DFT results

Within SCAN, intermetallic PdAuAg2Bi6 [P2, No. 3] is found to have a D(E) averaged from about 0.2 eV below to about 0.2 eV above EF of 0.407 states/eV per atom.
intermetallic MnAu2 [I4/mmm, No. 139] was studied in PBEsol, where its crystal density equals 15.53 g/cc, its mean nearest-neighbour (NN) spacing equals 2.737 Å, its cell length a equals 3.338 Å and its Au-site bond length averaged over the 10 nearest neighbours equals 2.790 Å. When MnAu2 (I4/mmm) is measured, the density is 15.33 g/cm³ (body-centred tetragonal, powder, Debye-Scherrer X-ray diffraction) and a = 3.37 Å.
Within SG4, TaVB4 (tantalum vanadium boride) [Pmma, No. 51] is found to have an E_f of -0.76 eV/atom.
Cu6Ga [R-3m] was studied in r2SCAN, where its crystal density equals 9.013 g/cc, its mean nearest-neighbour (NN) spacing equals 2.467 Å, its cell length a equals 4.063 Å, its unit cell dimension c equals 17.43 Å and its Ga-site bond length averaged over the 14 nearest neighbours equals 2.663 Å.
Within LDA, Ni3Te4 [R-3m] is found to have a D(E) averaged from about 0.2 eV below to about 0.2 eV above EF of 0.537 states/eV per atom.
Within PBEsol, SrCu3InS4 (strontium copper indium sulfide) [Ama2, No. 40] is found to have a calculated lowest direct band-gap energy E_dir of 0.820 eV.
intermetallic Mg2Pd [Fm-3m, No. 225] was studied in LDA, where its D(E) averaged from about 0.2 eV below to about 0.2 eV above EF equals 0.321 states/eV per atom, its Fermi velocity averaged over the Fermi surface equals 10.12 10⁵ m/s, its G_VRH equals 21.23 GPa, its modulus of elasticity (Hill average) equals 57.44 GPa, its elastic stiffness c11 equals 106.6 GPa and its elastic stiffness c12 equals 44.16 GPa.
Within HSE06, intermetallic CoCu2In4 [R-3m, No. 166] is found to have a calculated band gap of 0.00 eV.
BaNiCl6 (barium nickel chloride) [R-3m, No. 166] (under 2 GPa pressure) was studied in HSE06, where its calculated lowest direct band-gap energy E_dir equals 0.901 eV and its median optical excitation energy equals 2.779 eV.
Within RPA@r2SCAN, intermetallic LiNbPt2 [P4/mmm, No. 123] (remark: doubtful: it includes the strain energy of another functional's geometry) is found to have an E_f of -0.63 eV/atom.
Within PBEsol, intermetallic CrPt4 [I4/m, No. 87] (remark: not the ground state) is found to have a cell volume per atom of 14.4 Å³ per atom.
Within r2SCAN+rVV10, intermetallic Zr4MnPd3 [P4/mmm, No. 123] is found to have a D(E) averaged from about 0.2 eV below to about 0.2 eV above EF of 0.867 states/eV per atom.
intermetallic CaCu4In2Sn [R-3m, No. 166] was studied in r2SCAN (remark: doubtful: it includes the strain energy of another functional's geometry), where its E_f equals -0.05 eV/atom.
Within HSE06, a sheet of Ge2Bi2S5 is found to have a mean nearest-neighbour (NN) spacing of 2.714 Å, a thickness t measured between outermost atomic centres of 12.84 Å, a cell length a of 3.930 Å and a mean first-shell distance at the S site of 2.783 Å.
Within LDA, ordered In0.5Al0.5N [P-3m1, No. 164] is found to have an effective mass of electrons of 0.21 m0.
Within PBEsol, Cs2HI [P4/mbm, No. 127] is found to have a min. optical phonon freq. at Γ (imag. as negative) of -25.36 cm^-1.
Within HSE06, K2Ti4O9 (potassium titanium oxide) [C2/m, No. 12] (uniaxial strain ε = +2.4% along [010]) is found to have an effective mass of electrons of 2.70 m0.
UAs2 (uranium arsenide) [Pnma, No. 62] (biaxial ε∥ = +1.2%, (100) plane) was studied in SevenNet-0 (machine-learned potential), where its cell volume per atom equals 21.5 Å³ per atom. As measured, unstrained UAs2 (P4/nmm) has a volume of 21.15 Å³/atom (diffraction).
Sn3ZrS3Se5 [Cm] was studied in TM (remark: doubtful: it includes the strain energy of another functional's geometry), where its E_f equals -0.71 eV/atom.
intermetallic ScTa2Ga4 [I4/mmm, No. 139] (biaxial ε∥ = -1.5%, (001) plane) was studied in mBEEF, where its calculated band gap equals 0.00 eV.
Within LDA, RbNaIrF6 (rubidium sodium iridium fluoride) [P312, No. 149] is found to have a maximum spin magnetic moment on a single atom of 0.656 Bohr magnetons.
Within LDA, Al3N2As [Cmc21] (+0.75% biaxial strain in the (001) plane) is found to have an effective mass of electrons of 0.34 m0.
intermetallic La3Pd4Ag4 [Immm, No. 71] (lattice parameters set to La3Pd4Zn4 values) was studied in PBEsol, where its elastic Debye temperature θD equals 191.1 K.
WTeO6 [Cmmm] (-1.6% biaxial strain in the (100) plane) was studied in r2SCAN, where its cell length a equals 7.353 Å, its b-axis lattice constant equals 12.47 Å, its unit cell dimension c equals 7.447 Å, its crystal density equals 5.944 g/cc, its mean nearest-neighbour (NN) spacing equals 1.874 Å and its min. O–1NN distance equals 1.857 Å.